CrSn2 (space group P6222) was studied in PBEsol, where its lattice parameter a equals 5.235 Å, its c-axis lattice parameter equals 7.423 Å, its density equals 8.184 g cm⁻³, its average nearest-neighbor distance ⟨dNN⟩ equals 2.888 Å, its shortest Sn–X distance (X in the first shell) equals 2.888 Å and its longest Sn–X distance (X = first-shell neighbor) equals 3.108 Å.
Within r²SCAN, ordered In0.2Ga0.8N (space group Cm) (at 1.5 GPa) is found to have a lattice parameter a of 10.77 Å, a b-axis lattice constant of 3.238 Å, a c-axis lattice parameter of 7.964 Å, a density of 6.369 g cm⁻³, an average nearest-neighbor distance ⟨dNN⟩ of 1.961 Å and a shortest Ga–X distance (X in the first shell) of 1.926 Å.
C2Cl4N3P (space group Cmcm) (biaxial ε∥ = +1.5%, (010) plane) was studied in HSE06+D3, where its lattice parameter a equals 7.399 Å, its b-axis lattice constant equals 12.75 Å, its c-axis lattice parameter equals 8.898 Å, its density equals 1.891 g cm⁻³, its average nearest-neighbor distance ⟨dNN⟩ equals 1.553 Å and its shortest C–X distance (X in the first shell) equals 1.306 Å.
MgHf2Pt4Zn (space group R-3m) (uniaxial [0001] strain of +2.4%) was studied in r²SCAN, where its lattice parameter a equals 4.511 Å, its c-axis lattice parameter equals 22.79 Å, its density equals 15.21 g cm⁻³, its average nearest-neighbor distance ⟨dNN⟩ equals 2.761 Å, its shortest Mg–X distance (X in the first shell) equals 2.754 Å and its longest Mg–X distance (X = first-shell neighbor) equals 2.888 Å.
vanadium(IV) carbide (space group P-6m2) was studied in r²SCAN, where its lattice parameter a equals 2.835 Å, its c-axis lattice parameter equals 2.661 Å, its density equals 5.644 g cm⁻³ and its average nearest-neighbor distance ⟨dNN⟩ equals 2.109 Å. When VC (face-centred cubic, Fm-3m) is measured, the density is 5.77 g/cm³.
ordered Ga0.8Al0.2P (space group R3m) (biaxial ε∥ = +1.6%, (0001) plane) was studied in r²SCAN, where its lattice parameter a equals 3.915 Å, its c-axis lattice parameter equals 46.92 Å, its density equals 3.684 g cm⁻³, its average nearest-neighbor distance ⟨dNN⟩ equals 2.364 Å, its shortest Al–X distance (X in the first shell) equals 2.366 Å and its longest Al–X distance (X = first-shell neighbor) equals 2.384 Å.
V3Cr5 (space group Im-3m) was studied in PBEsol, where its lattice parameter a equals 5.720 Å, its density equals 7.325 g cm⁻³ and its average nearest-neighbor distance ⟨dNN⟩ equals 2.477 Å.
Within r²SCAN, silicon ditelluride (space group Pa-3) (uniaxial [111] strain of +1.6%) is found to have a lattice parameter a of 6.813 Å, a density of 5.952 g cm⁻³, an average nearest-neighbor distance ⟨dNN⟩ of 2.788 Å, a shortest Te–X distance (X in the first shell) of 2.778 Å, a longest Te–X distance (X = first-shell neighbor) of 3.411 Å and a mean lateral strain ε_lat of -0.415 %. In the lab, unstrained SiTe2 (CdI2 type, P-3m1) shows a density of 4.39 g/cm³ (pycnometry).
Within PBEsol, MnFe14Co (space group Cmmm) (-0.5% uniaxial strain along [100]) is found to have a lattice parameter a of 5.547 Å, a b-axis lattice constant of 7.901 Å, a c-axis lattice parameter of 7.894 Å, a density of 8.598 g cm⁻³, an average nearest-neighbor distance ⟨dNN⟩ of 2.408 Å and a shortest Mn–X distance (X in the first shell) of 2.402 Å.
Within HSE06+D3, gamma-GaSe (space group R3m) (+2.4% uniaxial strain along [1-100]) is found to have a lattice parameter a of 3.822 Å, a c-axis lattice parameter of 24.30 Å, a density of 4.891 g cm⁻³, an average nearest-neighbor distance ⟨dNN⟩ of 2.456 Å, a shortest Se–X distance (X in the first shell) of 2.461 Å and a longest Se–X distance (X = first-shell neighbor) of 2.480 Å. Experimentally, unstrained GaSe (3-layer polytype, R3m) has a = 3.75, c = 24 Å. Experimentally, unstrained GaSe (hexagonal, P63/mmc) has a density of 5.03 g/cm³.
Within rev-vdW-DF2, HfCl4 (space group P2/c) (-2% biaxial strain in the (001) plane) is found to have a lattice parameter a of 6.162 Å, a b-axis lattice constant of 7.205 Å, a c-axis lattice parameter of 6.195 Å, a density of 4.053 g cm⁻³, an average nearest-neighbor distance ⟨dNN⟩ of 2.379 Å and a shortest Cl–X distance (X in the first shell) of 2.311 Å. Experiment gives HfCl4 (P2/c) a = 6.327, b = 7.377, c = 6.2 Å (diffraction, on the paper's own axes). Experiment gives unstrained HfCl4 (P2/c) a density of 3.9 g/cm³.
Within r²SCAN, Rh7Sn3 (space group C2/m) (at 3 GPa) is found to have a lattice parameter a of 14.20 Å, a b-axis lattice constant of 4.029 Å, a c-axis lattice parameter of 5.550 Å, a density of 11.69 g cm⁻³, an average nearest-neighbor distance ⟨dNN⟩ of 2.690 Å and a shortest Rh–X distance (X in the first shell) of 2.624 Å.